Crystal & Symmetry & Case & Functional & Remark & Result & expt. \\
\hline
Ni4 Se1 Te3 & P4mm, tetragonal & - & MACE-MPA-0 (machine-learned potential) & doubtful: it includes the strain energy of another functional's geometry & formation energy -0.20 eV per atom & - \\
MgZnS2 & P-4m2 & - & DFT (PBEsol) & - & calculated smallest direct gap 2.365 eV & - \\
MgCdZn2O4 & P3m1 & -2.25% biaxial strain in the (0001) plane & DFT (PBEsol) & - & strain normal to the (0001) plane 2.168 % & - \\
B1 In1 P1 Sb1 & Pmm2, orthorhombic & - & PET-MAD-S 1.6 (machine-learned potential) & without LO-TO splitting & highest zone-center phonon frequency 751 cm⁻¹ & - \\
Au1 Sb1 Sn2 & P-3m1, trigonal & - & DFT (PBE) & - & formation energy -0.04 eV per atom & - \\
KBSi2O6 & P212121 & -1.5% uniaxial strain along [001] & DFT (PBEsol) & - & volume 12.2 Å³ per atom & unstrained KBSi2O6 (P212121): volume 12.23 Å³/atom (diffraction) \\
As1 Tl1 & Pm-3m, cubic & - & DFT (PBEsol) & - & formation energy 0.30 eV per atom & - \\
Cs (cesium) & Im-3m, cubic & - & r2SCAN meta-GGA & - & lattice constant a 6.269 Å; density 1.791 g/cm³; mean distance to the nearest neighbour 5.429 Å & a = 6.14 Å (bcc, 263 K), density 1.873 g/cm³ (bcc, 293.2 K) \\
Ge1 Si7 & P-43m, cubic & - & PET-MAD-S 1.6 (machine-learned potential) & - & volume 20.5 Å³ per atom & - \\
As1 Ga4 P2 Sb1 & Amm2, orthorhombic & ε_[100] = +3%, uniaxial & GFN1-xTB (tight binding) & - & volume 24.6 Å³ per atom & - \\
Hf1 N4 Nb1 Ta2 & P-6m2, hexagonal & P-6m2-type order, 40% pairs of dissimilar atoms & MACE-MPA-0 (machine-learned potential) & - & energy relative to the P3m1 order with 20% unlike pairs -5.779 meV/atom & - \\
Ba3 O9 Sn1 Ti2 & P4/mmm, tetragonal & at 12 GPa & MACE-MPA-0 (machine-learned potential) & - & volume 12.7 Å³ per atom & - \\